DFT results

Task: estimate the GGA-PBE result for NaBTe2 [Amm2].
Answer: volume per atom 32.1 A^3/atom

Q: What does GGA-PBEsol give for MgLa2Ge2 [P4/mbm]?
A: The volume per atom is 25.2 A^3/atom.

Task: estimate the GGA-PBE result for Nb2CN [C2/m] (+3% uniaxial strain along [100]).
Answer: volume per atom 11.3 A^3/atom

Task: estimate the RPBE result for Zr2Ti3N5 [I4/mmm, #139] (-0.75% biaxial strain parallel to (001)).
Answer: volume per atom 10.8 A^3/atom

Q: What does SevenNet-l3i5 (machine-learned potential) give for WMoN2 [P-3m1, #164]?
A: The volume per atom is 10.3 A^3/atom.

Task: estimate the GGA-PBE result for NaCl (table salt) [P63/mmc, #194] (remark: doubtful).
Answer: volume per atom 27.9 A^3/atom
Experimentally, NaCl (Fm-3m) has a volume of 22.42 Å³/atom (295 K, diffraction).

Q: What does SevenNet-0 (machine-learned potential) give for A-gadolinium(III) oxide (-4.5% uniaxial strain parallel to [1-100])?
A: The volume per atom is 14.4 A^3/atom.
In experiments on unstrained Gd2O3 (Ia-3), the volume is 15.70 Å³/atom (diffraction).

Q: What does rVV10 give for SnPtS4 [C2/m]?
A: The volume per atom is 21.6 A^3/atom.